DFT results

Within r²SCAN, BaRhF8 [P-1] is found to have a highest magnetic moment on any atom of 1.10 μ_B, a net magnetization of 0.25 T, a magnitude of the spin polarization at the Fermi level of 100 % and an energy by which FM order is favored over the best competing order of 20 meV per magnetic atom. AuEuAs [P6$_3$/mmc] was studied in r²SCAN, where its highest magnetic moment on any atom equals 6.87 μ_B, its net magnetization equals 1.15 T, its magnitude of the spin polarization at the Fermi level equals 84 % and its energy by which FM order is favored over the best competing order equals 7 meV per magnetic atom. In the lab, it shows a saturation moment per atom of 2.4 μB (in a saturating field, in the basal plane, 1.7 K, magnetisation isotherm). V$_2$AlO$_4$ [I4$_1$/amd] was studied in r²SCAN+U, where its highest magnetic moment on any atom equals 1.83 μ_B, its net magnetization equals 0.00 T and its magnitude of the spin polarization at the Fermi level equals 0.0 %. Within GGA-PBE, double perovskite TiCoLa$_2$O$_6$ is found to have a highest magnetic moment on any atom of 2.45 μ_B, a net magnetization of 0.00 T and an energy by which FM order is favored over the best competing order of -13 meV per magnetic atom. When TiCoLa2O6 (P21/c) is measured, the ordered moment is 2.88 μB (for Co, 1.5 K, neutron powder diffraction). Within r²SCAN, MoOsLiO$_6$ [P$\bar{4}$2$_1$m] is found to have a highest magnetic moment on any atom of 1.07 μ_B, a net magnetization of 0.00 T and an energy by which FM order is favored over the best competing order of -161 meV per magnetic atom. CrRbCl$_3$ [C2/c] was studied in PBE+U, where its highest magnetic moment on any atom equals 3.43 μ_B, its net magnetization equals 0.00 T and its energy by which FM order is favored over the best competing order equals -21 meV per magnetic atom. Within r²SCAN+U, MnNaCs$_2$O$_4$ [P2$_1$/m] (remark: the magnetic order is undecided) is found to have a highest magnetic moment on any atom of 1.54 μ_B, a net magnetization of 0.15 T and an energy by which FM order is favored over the best competing order of 0.0 meV per magnetic atom. PtMn$_2$Ti [F$\bar{4}$3m] was studied in r²SCAN, where its highest magnetic moment on any atom equals 3.92 μ_B, its net magnetization equals 0.03 T, its magnitude of the spin polarization at the Fermi level equals 16 % and its energy by which FM order is favored over the best competing order equals -126 meV per magnetic atom.